Simulation summary

At the r2SCAN level, a 2D form of Ge2PBr in Pmn2_1, orthorhombic (2 layers) shows an IP of 5.66 eV.
At the PBE level, a (110) film of SnSeS (about 8 Å thick ({100} on the underlying cubic axes), with Te for the outermost S) shows an IP of 5.45 eV.
According to r2SCAN+D4, GaAlAs2(11-20) surface in P3m1, trigonal (12.0 Å film) has an IP of 5.46 eV.
According to rev-vdW-DF2, a 2D form of Sc2Ge2S5 in P-3m1, trigonal (1 layer) has an IP of 6.24 eV.
At the HSE06 level, MnZnS2(11-20) surface in P3m1, trigonal (7.7 Å film) (remark: not the ground state; doubtful: the run may have ended in a false, metastable or unconverged electronic or spin state) shows an IP of 6.09 eV.
At the LDA level, a 2D form of BiSbTe3 in Cm, monoclinic (2 layers) shows an IP of 4.87 eV.
According to r2SCAN, HgZnSSe(11-20) surface in P3m1, trigonal (6.1 Å film) has an IP of 6.10 eV.
At the r2SCAN+D3(BJ) level, a 2D form of epsilon-gallium monoselenide (2 layers) shows an IP of 5.70 eV. Measurements on GaSe (P-6m2) find an ionisation energy of 5.4 eV (ultraviolet photoemission in ultrahigh vacuum).
At the r2SCAN level, β-cristobalite silicon(IV) oxide(110) surface in I-42d, tetragonal (8.9 Å film) shows an IP of 8.52 eV. In the lab, SiO2 (amorphous) shows an ionisation energy of 9.4 eV.
According to PBEsol, the (001) surface of Ba2HfO4 in I4/mmm (13.5 Å film) has an IP of 3.70 eV.
At the PW91 level, the (111) surface of antifluorite Mg2Ge in Fm-3m (14.8 Å film) shows an IP of 3.31 eV.
According to PBEsol, wurtzite mercury(II) telluride(11-20) surface (4.6 Å film) has an IP of 5.19 eV. As measured, HgTe (F-43m) has an ionisation energy of 5.5 eV (photoelectric threshold).